Within vdW-DF2, high quartz (silicon dioxide) is found to have a theoretical direct band gap of 5.588 eV. As measured, SiO2 (P42/mnm) has an optical gap of 8.75 eV (single crystal, 290 K, optical absorption threshold).